DFT results

At the BEEF-vdW level, sulfur dioxide (Aea2) (remark: without LO-TO splitting) shows a highest zone-center phonon of 1248 cm⁻¹. Experiment gives it a highest zone-centre phonon of 1322 cm⁻¹ (infrared absorption).

According to DFT-PBEsol, Ba₂MnO₆Zr (Fm-3m) (remark: not the ground state) has a magnetic moment of 0.30 μB per atom.

According to HSE06+D3, AuPS₂ (Pm) has a calculated smallest direct gap of 1.716 eV.

At the vdW-DF3-opt1 level, AsCuMg (P6₃/mmc) shows a lowest optical phonon at the zone centre (negative if imaginary) of -89.33 cm⁻¹.

According to HSEsol, PtTe (R3m) has a calculated band gap of 0.00 eV. Experimentally, PtTe (R-3m) has a band gap of 0 eV (a metal, no gap).

According to hybrid DFT (HSE06), NiGaO3 (P63/mmc) (+1% biaxial strain in the (11-20) plane) has a largest spin moment on one atom of 0.998 μB, an energy relative to the unstrained cell of -51.84 meV/atom and a mean in-plane stress, positive in tension of -4.397 GPa.

According to DFT (LDA), full-Heusler Co₂FeSi (uniaxial strain ∥ [001]: -2.4%) has a calculated band gap of 0.00 eV.

According to DFT-PBEsol, ordered In₀.₅Al₀.₅P (I-42d) (under biaxial strain of -3% in the (001) plane) has a volume of 22.0 Å³ per atom.

According to r2SCAN+D3(BJ), ordered Ge₀.₄Sn₀.₆S₁.₄Se₀.₆ (P3m1) has an electron effective mass of 0.54 electron masses.

According to optB88-vdW, Se₂SnZn (P6₃mc) has a formation energy of -0.52 eV per atom.

At the TASK level, RbZnAs (P-6m2) (remark: doubtful) shows a hole mass (harmonic mean over directions) of 0.202 m_e.

At the hybrid DFT (HSE06) level, alpha-V2O5 (Pmmn) (+3% uniaxial strain along [010]) (remark: doubtful: it relaxed to a cell whose proportions differ from the given one's by over 8%) shows a lowest optical phonon at the zone centre (negative if imaginary) of 62.78 cm⁻¹.

According to HISS+SOC, ordered GaP₀.₂₅As₀.₂₅Sb₀.₅ (P-4m2) has a calculated band gap of 0.89 eV.

According to r2SCAN+D3(BJ), Ag₂Ca₃Zn (P2/m) has a density of states within about 0.4 eV of the Fermi level of 0.663 states/eV per atom.

At the DFT (r2SCAN) level, Ge₂Ti₂VZr (P-4m2) (under biaxial strain of -0.5% in the (001) plane) shows a lowest optical phonon at the zone centre (negative if imaginary) of 112.9 cm⁻¹.

At the PET-OMat-S (machine-learned potential) level, GeRu₃SiZn (I4/mmm) shows a formation energy of -0.28 eV per atom.

According to PET-OMAD-S+D3(BJ) (machine-learned potential), cadmium cyanamide (I-42d) (under biaxial strain of -1.5% in the (100) plane) has a volume of 15.9 Å³ per atom. As measured, unstrained CdCN2 (R-3m) has a volume of 13.10 Å³/atom (diffraction).

At the LAK level, Na₆OTe₂ (Fm-3m) shows a formation energy of -1.11 eV per atom.

At the PBEsol+DMFT level, ZrNbSb (I4/mmm) shows a largest lasting moment of a d shell in the paramagnet of 0.106 μB, a largest instantaneous moment of a d shell of 1.699 μB and a mass enhancement of the quasiparticles of 1.051.

According to MACE-MPA-0+D3(BJ) (machine-learned potential), Cl₄NaOTa (C2) has a volume of 22.9 Å³ per atom.

At the WC level, Al₂InP₂Sb (Imm2) shows a calculated band gap of 0.24 eV.

At the PBEsol+SOC level, AsLaPt (P-6m2) shows a volume of 21.8 Å³ per atom.

At the DFT-PBEsol level, BaFMgO₄P (C2/c) shows a lowest optical phonon at the zone centre (negative if imaginary) of 37.88 cm⁻¹, a mean electronic relative permittivity of 2.877 and a long-wavelength refractive index (mean over directions) of 1.696.

At the DFT-PBEsol level, cesium nitrite (Imm2) shows a calculated smallest direct gap of 2.570 eV.

According to DFT-PBEsol, Hf₂N₂S (P-3m1) has a calculated smallest direct gap of 1.873 eV.

According to MACE-MPA-0+D3(BJ) (machine-learned potential), As₂BaO₈Zr (P-3) has a shear modulus (Hill average) of 21.43 GPa, a Young's modulus (Hill average) of 53.66 GPa, an elastic constant C11 of 65.69 GPa, an elastic constant C12 of 7.82 GPa, an elastic constant C13 of 31.74 GPa and an elastic constant C33 of 52.88 GPa.

According to LAK, ordered In₀.₂Ga₀.₈P₀.₆Sb₀.₄ (R3m) (remark: doubtful: the gap is so narrow that the bands may be crossed or inverted) has a calculated smallest direct gap of 0.024 eV.

At the hybrid DFT (HSE06) level, In₂ZnZr (I4/mmm) shows a formation energy of -0.22 eV per atom.

According to DFT-PBEsol, Zn2GeTe4 (I-42m) (-1.5% uniaxial strain along [100]) has a volume of 29.5 Å³ per atom.

According to r2SCAN+rVV10, CoPtSe₄ (P2/m) (uniaxial strain ∥ [010]: -3%) has a longest distance from Co to its first shell of neighbours of 2.370 Å and a mean transverse strain of 1.100 %.

At the SCAN+rVV10 level, Al₂AsInP₂ (Imm2) shows a formation energy of -0.55 eV per atom.

According to MS-PBEl, YMnPb (P63/mmc) has a volume of 23.8 Å³ per atom.